HSE06@PBE gives InGa4AlP6 (space group R3, No. 146) (biaxially strained by -1% in the (0001) plane) a computed smallest direct gap of 2.247 eV.
PBE0 gives Al2SeS (space group P3m1, No. 156) (external pressure of 4.5 GPa) a computed smallest direct gap of 3.741 eV.
PBE0@PBE predicts that GaAlN2 (space group Cm, No. 8) has a computed smallest direct gap of 4.567 eV.
GW (G0W0@PBE) gives digallium trisulfide (Ga2S3) (space group Imm2, No. 44) (external pressure of 4 GPa) a computed smallest direct gap of 2.795 eV. In the lab, Ga2S3 (Cc) at ambient pressure shows a band gap of 3.2 eV.
GW (G0W0@PBE) predicts that tetragonal zirconium oxide sulfide (space group P4/nmm, No. 129) (under uniaxial strain of +3% in the [110] direction, other dimensions fixed) has a computed smallest direct gap of 1.668 eV.
PBE0 gives NaY2CuS4 (space group Cmcm) (+0.75% uniaxial strain along [001]) a computed smallest direct gap of 2.660 eV.
HSE06 gives PbZnSe2 (space group P6_3mc, No. 186) a computed smallest direct gap of 1.780 eV.
B3LYP gives Zn4S3Se (space group P3m1) a computed smallest direct gap of 2.853 eV.
r2SCAN gives B2 rubidium chloride ((111) plane strained biaxially by +3%, remaining dimensions unchanged) a computed smallest direct gap of 5.239 eV. Measurements on unstrained RbCl (NaCl type, Fm-3m) find a band gap of 8.2 eV.
LDA gives MgZnO2 (space group Pmc2_1, No. 26) (-0.8% [100] uniaxial strain) a computed smallest direct gap of 2.044 eV. In experiments on MgZnO2 (alloy, P63mc), the band gap is 4.5 eV (film).
revTPSS gives gallium orthovanadate (GaVO4) (space group I-4m2, No. 119) a computed smallest direct gap of 0.870 eV.
LDA gives TiO2(B) (space group C2/m) (+1.6% biaxial strain in the (001) plane) a computed smallest direct gap of 2.882 eV. As measured, unstrained TiO2 (anatase, I41/amd) has a smallest direct gap of 3.5 eV.
GW (G0W0@LDA) gives strontium hafnium oxide (SrHfO3) (space group R3m, No. 160) a computed smallest direct gap of 6.206 eV. In the lab, SrHfO3 (Pnma) shows a band gap of 6.1 eV (film, spectroscopic ellipsometry).
HSE06@PBE gives Ba3BPO3 (space group P6_3/mmc, No. 194) (biaxially strained by +1% in the (0001) plane) a computed smallest direct gap of 2.477 eV.
HSE06 predicts that Ba2ZrTiO6 (space group Fm-3m, No. 225) (external pressure of 15 GPa) has a computed smallest direct gap of 3.952 eV.
optB86b-vdW predicts that a sheet of SnGeRhVSe6 has a computed smallest direct gap of 0.329 eV.
HSEsol gives barium tungsten oxide (BaWO4) (space group I4_1/a, No. 88) (external pressure of 6 GPa) a computed smallest direct gap of 6.343 eV.
WC gives NaLiIr2O4 (space group P2/m, No. 10) a computed smallest direct gap of 1.370 eV.
WC gives Pb3S2Se (space group C2/m) (+4.5% shear strain between [001] and [010]) a computed smallest direct gap of 0.368 eV.
GW (G0W0@LDA) predicts that CaMg2Sb2 (space group P-3m1, No. 164) has a computed smallest direct gap of 1.962 eV.
PBE predicts that barium monoselenide (BaSe) (space group Fm-3m, No. 225) (keeping the BaTe lattice) has a computed smallest direct gap of 2.324 eV. As measured, unstrained BaSe (phase not stated) has a smallest direct gap of 3.66 eV (2 K, at X).
HSE06@PBE predicts that WMoS3Se (space group P3m1, No. 156) has a computed smallest direct gap of 1.649 eV.
HSE06@PBE predicts that CdPbSSe (space group Cm, No. 8) has a computed smallest direct gap of 2.144 eV.
HSE06@PBE gives 4H-zinc monosulfide (initially P63mc, polymorph 2) a computed smallest direct gap of 3.354 eV. In the lab, it shows a band gap of 3.85 eV (4H).
PBE0@PBE gives K4ZnAsP (space group R3m) (+1.5% uniaxial strain along [11-20]) a computed smallest direct gap of 2.157 eV.
HSE06 predicts that HfZnO3 (space group R32, No. 155) has a computed smallest direct gap of 5.400 eV.
HSE03 predicts that Mg2CdZn3O6 (space group P3m1, No. 156) ((11-20) plane strained biaxially by +2.4%, remaining dimensions unchanged) has a computed smallest direct gap of 2.464 eV.
HSE06@PBE gives dilithium tungstate (Li2WO4) (space group Fd-3m, No. 227) a computed smallest direct gap of 6.566 eV.
HSE06@PBE gives CaPbSn2O6 (space group P4/mmm, No. 123) (external pressure of 20 GPa) a computed smallest direct gap of 5.124 eV.
HSE06@PBE predicts that GeSiC2 (space group P-6m2, No. 187) (under uniaxial strain of +1% in the [0001] direction, other dimensions fixed) has a computed smallest direct gap of 2.339 eV.
r2SCAN+D3(BJ) predicts that Al2NP (space group P3m1, No. 156) (-2.4% [1-100] uniaxial strain) (remark: doubtful: the gap is so narrow that the bands may be crossed or inverted) has a computed smallest direct gap of 0.357 eV.
HSE06 predicts that GeTi2O6 (space group C2, No. 5) (keeping the HfTi2O6 lattice) has a computed smallest direct gap of 4.873 eV.